DFT results

trigonal BaAg$_{2}$S$_{2}$ in P$\bar{3}$m1, (11$\bar{2}$0) surface, t$_{film}$ = 6.6 Å
functional: PBE
mean nearest-neighbour (NN) spacing: 2.658 Å
z$_{max}$ − z$_{min}$ of the slab's atomic positions: 4.631 Å
shortest nearest-neighbor distance: 2.542 Å

WTiO4 in I-4m2, (100) surface, 5.8 Å film
functional: r2SCAN
DOS near E$_{F}$ (about ±0.2 eV): 0.406 states/eV per atom

orthorhombic ordered Hf$_{0.5}$Zr$_{0.5}$Si in Pmc2$_{1}$, (010) surface, t$_{film}$ = 15.7 Å
functional: LDA
computed E$_{g}$: 0.00 eV

monoclinic TeSe in C2, (100) surface, t$_{film}$ = 11.1 Å
functional: PBE
work function φ: 5.08 eV

3C-SiC in F-43m
functional: PET-OMat-S (machine-learned potential)
V/N: 10.5 Å³/atom
lab value: volume 10.35 Å³/atom (diffraction)

WSeTe in P-3m1, sheet, 3 layers
functional: LDA
remark: doubtful
conduction band minimum below the vacuum level: 4.42 eV

monoclinic TaNbO$_{5}$ in P2$_{1}$/m, (010) surface, t$_{film}$ = 7.7 Å
functional: CHGNet 0.3.0+D3(BJ) (machine-learned potential)
surface energy γ: 0.70 J/m2

rhombohedral ZnSnBi$_{2}$ in R3m
functional: PBE
V/N: 35.8 Å³/atom

tetragonal TiPtGe in I$\bar{4}$m2, +0.8% biaxial strain in the (001) plane, indexed on the ordered cell
functional: PBEsol
unit-cell edge length a: 4.218 Å
c-axis length: 5.865 Å

zircon-type LuVO$_{4}$, (110) surface, t$_{film}$ = 10.0 Å
functional: BLYP
computed lowest direct band-gap energy E$_{dir}$: 2.712 eV
lab value: bulk LuVO4 (I41/amd): band gap 3.87 eV (luminescence excitation spectra)

rhombohedral LiF$_{2}$H in R$\bar{3}$m, O substitutional on F (O$_{\mathrm{F}}$), 1/16 substitution
functional: PBE
unit-cell edge length a: 3.038 Å
c-axis length: 13.35 Å
average nearest-neighbor distance at the doped site: 1.040 Å
relative change in mean atomic volume: 0.742 %

CaSeO4 in I41/a, F substituting for O, 1 in 16
functional: SevenNet-0+D3(BJ) (machine-learned potential)
substitution energy E$_{sub}$: -0.93 eV

orthorhombic GeSe, 2D sheet, 3 layers thick
functional: LDA
conduction band minimum below the vacuum level: 3.91 eV
lab value: GeSe (Pnma): electron affinity 4.27 eV (ionisation energy less the band gap)

CaC$_{2}$-II in C2/c, (010) surface, t$_{film}$ = 4.1 Å
functional: PBE0@PBE
ionization energy: 7.19 eV

tetragonal Pd$_{5}$CdSe in P4/mmm
functional: r2SCAN
DOS near E$_{F}$ (about ±0.4 eV): 0.355 states/eV per atom

monoclinic Sc$_{4}$AlInN$_{6}$ in C2/m, (010) surface, t$_{film}$ = 9.4 Å
functional: PBEsol
ionization energy: 3.57 eV

full-Heusler TiCo$_{2}$Sn
functional: PBEsol
remark: doubtful
DOS near E$_{F}$ (about ±0.2 eV): 0.412 states/eV per atom

hexagonal ordered GaTe$_{0.5}$Se$_{0.5}$ in P$\bar{6}$m2, Bi substitutional on Te (Bi$_{\mathrm{Te}}$), 1/8 substitution
functional: r²SCAN+D3(BJ)
remark: doubtful
cell spin magnetic moment: 0.451 μ_B
largest atomic spin magnetic moment: 0.085 μ_B

orthorhombic ordered Si$_{2.5}$Ge$_{1.5}$C in Imm2, (100) surface, t$_{film}$ = 3.5 Å
functional: PBEsol
conduction band minimum below the vacuum level: 4.40 eV

orthorhombic YThNi$_{4}$B$_{4}$C$_{2}$ in Cmmm
functional: AM05
DOS near E$_{F}$ (about ±0.4 eV): 0.474 states/eV per atom

orthorhombic Ag$_{2}$O$_{3}$ in Fdd2, (010) surface, t$_{film}$ = 12.8 Å
functional: PBE
remark: doubtful: it includes the strain energy of another functional's geometry
surface energy γ: 0.96 J/m2

tetragonal Cr$_{2}$In in I4/mmm, (100) surface, t$_{film}$ = 9.0 Å
functional: LDA
work function φ: 4.31 eV

hexagonal Sb$_{2}$InP$_{3}$ in P$\bar{6}$m2
functional: PBE
V/N: 27.0 Å³/atom

tetragonal TaGa$_{2}$Al in I$\bar{4}$m2
functional: PBE
remark: doubtful: it includes the strain energy of another functional's geometry
formation energy from the elements: -0.22 eV atom⁻¹